DFT results

Crystal & Space group & System & Theory & Remark & Result & experimental value \\
\hline
zincblende CdO(110) surface & - & d_slab = 10.8 Å & PBE+SOC & - & calculated band gap 0.52 eV & bulk CdO (Fm-3m): optical gap = 2.5 eV (direct) \\
NiSnAs2 & R3m, rhombohedral & - & optB88-vdW & doubtful: it includes the strain energy of another functional's geometry & formation energy -0.01 eV per atom & - \\
Si4C3Ge & Cm, monoclinic & As-on-C substitution (site 2 of 3), dopant: As, 8.33% & PBE & - & density of states within about 0.4 eV of the Fermi level 0.098 states/eV per atom & - \\
In3Cu5O4(100) surface & P2, monoclinic & d_slab = 4.5 Å & PBE & - & surface energy 0.40 J/m² & - \\
CsCl-type CsI & - & - & r2SCAN & - & calculated smallest direct gap 4.483 eV & band gap = 6.2 eV \\
ordered CdS0.6Se0.4 & Cm, monoclinic & neutral S self-interstitial, 30-atom simulation cell, with respect to the elemental phases & PET-OMat-S (machine-learned potential) & - & formation energy 1.36 eV & - \\
YLuSi2O7 & C2 & - & PBEsol & doubtful: it includes the strain energy of another functional's geometry & energy of mixing from Lu2Si2O7 and Y2Si2O7 in the C2/m structure -0.444 meV/atom & - \\
BaAgBi & P6_3/mmc, hexagonal & Sr-on-Ba substitution, 1 out of 8 & PET-OMAD-S+D3(BJ) (machine-learned potential) & - & substitution energy 0.07 eV & - \\
HfTiRuCu & P4mm, tetragonal & - & PBEsol & - & volume 15.2 Å³ per atom & - \\
PtNiSi2(100) surface & Pmn2_1, orthorhombic & d_slab = 5.2 Å & r2SCAN & doubtful: it includes the strain energy of another functional's geometry & surface energy 1.74 J/m² & - \\
TaNbMo2Al12 & Pmmm & neutral Al vacancy (site 2 of 6), 32-atom cell, from the pure elements & r2SCAN & - & formation energy 1.09 eV & - \\
MoSSe & P-6m2, hexagonal & neutral S-on-Se antisite defect, supercell of 24 atoms & PBE+D3(BJ) & - & mean outward shift of the defect site's first shell of neighbours -0.021 Å; largest shift of a host atom 0.021 Å & - \\
Si6C5Ge & P1, triclinic & neutral C vacancy (site 1 of 5), supercell of 24 atoms & PBEsol & - & mean outward shift of the defect site's first shell of neighbours -0.177 Å; largest shift of a host atom 0.808 Å & - \\
MgHg2Te3(100) surface & I-4m2, tetragonal & d_slab = 6.9 Å & PBEsol & - & ionization potential 5.09 eV & - \\
TaNb2N3 & R32 & B substituting for N, under -1% of biaxial strain in the (0001) plane, 1 in 12 & PBE & doubtful: it includes the strain energy of another functional's geometry & substitution energy 3.03 eV & - \\
rutile IrO2 & - & neutral O self-interstitial, supercell of 24 atoms & LDA & - & density of states within about 0.4 eV of the Fermi level 0.472 states/eV per atom & - \\
BiSbTe3 & - & Si-on-Sb substitution (5-fold site) in a sheet, 1 out of 6 & PBE+D3(BJ) & doubtful & work function 3.91 eV & - \\
Ga3AsSb2 & I-4m2, tetragonal & neutral Sb-on-Ga antisite defect (next to 4 Sb), 30-atom simulation cell, with respect to the elemental phases & PBEsol & - & formation energy 1.87 eV & - \\
Fe4CoNi3Al8 & Pm-3m, cubic & - & PET-OMat-S (machine-learned potential) & - & bulk modulus 173 GPa & - \\
CrSn2 & - & (0001) film, about 7 Å thick, with W for the outermost Cr & PBEsol & - & work function 4.40 eV & - \\
RuNiSi4 & P4/mmm & (101) surface, 12.7 Å film & PBEsol & - & density of states within about 0.2 eV of the Fermi level 0.312 states/eV per atom & - \\
SrAuSi3(100) surface & I4mm, tetragonal & d_slab = 8.8 Å & r2SCAN & - & calculated band gap 0.00 eV & bulk SrAuSi3 (I4mm): band gap = 0 eV (a metal, no gap) \\
MoRu(11-20) surface & P-6m2, hexagonal & d_slab = 6.8 Å & r2SCAN+SOC & - & calculated band gap 0.00 eV & bulk Mo0.5Ru0.5 (alloy): band gap = 0 eV (a metal, no gap) \\
Hf2CO & R-3m & (10-10) surface, 5.6 Å film & PBEsol & - & density of states within about 0.2 eV of the Fermi level 0.474 states/eV per atom & - \\
ordered In0.25Ga0.75As0.75Sb0.25 & Cm, monoclinic & - & r2SCAN & - & mean distance from Ga to its 4 nearest neighbours 2.527 Å & - \\
zincblende GaP & - & - & PET-OMAD-S+D3(BJ) (machine-learned potential) & - & volume 19.5 Å³ per atom & volume = 20.24 Å³/atom (diffraction) \\
NiPt(11-20) surface & R-3m, rhombohedral & d_slab = 9.4 Å & PBE & - & work function 4.65 eV & - \\
TiSnSe2Te2 & Pm & sheet, 2 layers & rev-vdW-DF2 & - & density of states within about 0.2 eV of the Fermi level 0.419 states/eV per atom & - \\
AuCuSnBi & P3m1, trigonal & neutral Cu vacancy, 36-atom simulation cell, with respect to the elemental phases & SevenNet-l3i5 (machine-learned potential) & - & formation energy -0.14 eV & - \\
MoTe2 & P21/m & sheet, 1 layer & LDA & - & work function 4.67 eV & MoTe2 (1T' (monoclinic), P21/m): work function = 4.5 eV (film, UPS) \\
ordered Sc0.625Al0.375N & Cmm2, orthorhombic & neutral Sc vacancy (site 3 of 4), 32-atom simulation cell, with respect to the elemental phases & PBEsol & - & formation energy 9.24 eV & - \\
PtSeTe & P3m1 & neutral Pt-on-Te antisite, 27-atom cell, from the pure elements & AM05 & doubtful: it includes the strain energy of another functional's geometry & formation energy 1.47 eV & - \\